Na2AlSi3O8(OH) (P-1): theory against experiment

Density
- calculated, DFT (r2SCAN): 2.53 g/cm³
- measured: 2.495 g/cm³ (ussingite)

Volume
- calculated, DFT (r2SCAN): 12.42 Å³/atom
- measured: 12.48 Å³/atom (diffraction)